DFT results

We ran revPBE+D3 on Cu2ZnSiS4 in Pmn21 and found that its atomic volume is 17.4 Å^3/atom. Experiment gives Cu2ZnSiS4 (Pmn21) a volume of 18.26 Å³/atom (296 K, diffraction).

We ran PBEsol on CaMn2O4 in Pbcm and found that its atomic volume is 10.6 Å^3/atom. In the lab, it shows a volume of 10.89 Å³/atom (293 K, diffraction).

When orthorhombic LaPt in No. 63 is calculated with rVV10, the atomic volume is 26.3 Å^3/atom.

We ran PBE+D3 on cubic GdRh in No. 221 and found that its atomic volume is 19.9 Å^3/atom. Experiment gives it a volume of 20.27 Å³/atom (diffraction).

When FeB-type ThSi is calculated with optB86b-vdW, the atomic volume is 24.1 Å^3/atom. Measurements on it find a volume of 24.08 Å³/atom (diffraction).

When orthorhombic SbSeI in No. 62 is calculated with LAK, the atomic volume is 35.9 Å^3/atom. As measured, SbSeI (Pnma) has a volume of 31.15 Å³/atom (diffraction).

We ran PBE+D3 on α-NaSbS2 and found that its atomic volume is 22.8 Å^3/atom. Experimentally, NaSbS2 (P-1) has a volume of 23.95 Å³/atom (diffraction).

We ran r2SCAN+rVV10 on Bi2Mo2O9 in P21/c and found that its atomic volume is 14.5 Å^3/atom. Experiment gives it a volume of 14.81 Å³/atom (diffraction).

When cubic NbC is calculated with BEEF-vdW, the atomic volume is 11.3 Å^3/atom. Measurements on it find a volume of 11.16 Å³/atom (diffraction).

We ran vdW-DF2 on orthorhombic perovskite CaZrO3 and found that its atomic volume is 13.6 Å^3/atom. Experimentally, it has a volume of 12.87 Å³/atom (diffraction).

When orthorhombic Cs2MgSn3Se8 in No. 19 is calculated with HSEsol, the atomic volume is 33.6 Å^3/atom. In the lab, it shows a volume of 33.29 Å³/atom (293 K, diffraction).

We ran MACE-MPA-0 (a learned potential that was trained on PBE), at its own relaxed structure and not DFT's on orthorhombic CsOH in No. 36 and found that its atomic volume is 20.4 Å^3/atom.

When tetragonal BaMn2As2 in No. 139 is calculated with PBE0, the atomic volume is 24.1 Å^3/atom.

We ran r2SCAN+rVV10 on cubic SrTiO3 in Pm-3m and found that its atomic volume is 11.8 Å^3/atom. In experiments on it, the volume is 11.91 Å³/atom (diffraction).

We ran LAK on hexagonal Sc5Sn3 in No. 193 and found that its atomic volume is 24.1 Å^3/atom. In experiments on Sc5Sn3 (P63/mcm), the volume is 22.85 Å³/atom (diffraction).

We ran r2SCAN0 on tetragonal Mo2N in No. 141 and found that its atomic volume is 11.7 Å^3/atom. In the lab, it shows a volume of 11.76 Å³/atom (diffraction).